First-principles data

Zr₂Ti₂C₃N (R3̄m, rhombohedral) / r²SCAN / calculated energy band gap 0.00 eV
PdCuBiSeS (Cmc2₁, orthorhombic) / BEEF-vdW / mean density of states in a window of roughly ±0.2 eV centred on EF 0.631 states/eV per atom
CsKTi₂O₁₂I₂ (C2, monoclinic), +2.4% (001) biaxial strain / GW (G₀W₀@PBE) / calculated energy band gap 4.28 eV
CaZn₂Ga (R3̄m, rhombohedral), constrained to the CaCu₂Ga lattice / AM05 / mean density of states in a window of roughly ±0.2 eV centred on EF 0.447 states/eV per atom / avg. Fermi velocity vF 6.728 10⁵ m/s
C₁₃H₁₂N₂O₂ (P1̄, triclinic), +2.4% biaxial strain in (001), no Poisson relaxation / r2SCAN+D4 / electron band mass 8.75 m_0
C10H6Ga2F4N4 (C2/m), +3% uniaxial strain along [001] / HSE06+D3(BJ) / electron band mass 3.22 m_0
Ta2P (Pnma) / PET-OMat-S (machine-learned potential) / wavenumber of the lowest-lying optical phonon at the Brillouin zone centre (negative if imaginary) 73.27 cm⁻¹
ScPt2Ga7 (I4/mmm), +2.4% biaxial strain in the (110) plane / PBEsol (remark: doubtful) / E_strained − E_unstrained 8.635 meV atom⁻¹
YHBrI (P-3m1) / optB88-vdW (remark: without LO-TO splitting) / highest phonon wavenumber at q = 0 (without LO–TO splitting) 1021 cm⁻¹
Sc3CoIn (P63/mmc) / PBEsol / formation enthalpy -0.35 eV atom⁻¹
V₃Se₂Te₄ (P3m1, trigonal), ferromagnetic configuration / r²SCAN / mean density of states in a window of roughly ±0.2 eV centred on EF 0.221 states/eV per atom / spin polarization around the Fermi energy 40.78 % / maximum local spin moment 1.307 Bohr magnetons
SnSb2Te4 (R-3m), -1.5% uniaxial strain along [1-100] / vdW-DF-C09 / calculated energy band gap 0.28 eV
Cd₃S₂Te (Cm, monoclinic), +4.5% (001) biaxial strain / HSE06 / length of lattice vector a 7.817 Å / lattice constant b 13.55 Å / c 7.296 Å / volumetric mass density 4.864 g/cm^3 / avg. NN distance rNN 2.627 Å / minimum first-shell coordination distance d_min of S 2.558 Å
CaZnGe (P6₃/mmc, hexagonal) / r²SCAN / formation enthalpy -0.62 eV atom⁻¹
zincblende CdSe, +0.8% (110) biaxial strain / SCAN / atomic volume 28.7 Å³ per atom [expt.: unstrained CdSe (P63mc): volume = 28.05 Å³/atom (diffraction)]
SeS (P1, triclinic), +3% (001) biaxial strain / HSE06+D3 / calculated energy band gap 2.82 eV
HfZrNb₆N₈ (Fmmm, orthorhombic) / SevenNet-0 (machine-learned potential) / atomic volume 11.4 Å³ per atom
TaRu₃ (I4/mmm, tetragonal), constrained to the TaAl₃ lattice / TPSS / mean density of states in a window of roughly ±0.2 eV centred on EF 1.261 states/eV per atom / avg. Fermi velocity vF 3.611 10⁵ m/s
Mn7Ga2O6 (C2/m) / HSE06 / mean density of states in a window of roughly ±0.4 eV centred on EF 0.134 states/eV per atom / spin polarization around the Fermi energy 55.18 % / maximum local spin moment 4.280 Bohr magnetons
ScNi2TaO6 (R3) / HSE06 / net magnetic moment μ 0.00 μ_B/atom
Pb2TcO4 (I4/mmm) / PBEsol+DMFT / maximum dynamically screened moment of a d shell in the paramagnetic state 1.273 Bohr magnetons / highest instantaneous on-site magnetic moment of the d electrons 2.085 Bohr magnetons / mass enhancement m*/m 2.748
CuTa₂O₆ (Cmmm, orthorhombic) / r²SCAN / atomic volume 11.5 Å³ per atom
Ag2SnSe2Te (Cmc21), at 1.5 GPa / r²SCAN / calculated energy band gap 0.26 eV
CrMoO3 (R-3c) / PBEsol+SOC / mean density of states in a window of roughly ±0.2 eV centred on EF 0.832 states/eV per atom / maximum local spin moment 3.362 Bohr magnetons / maximum absolute site-resolved orbital moment m_orb 0.047 Bohr magnetons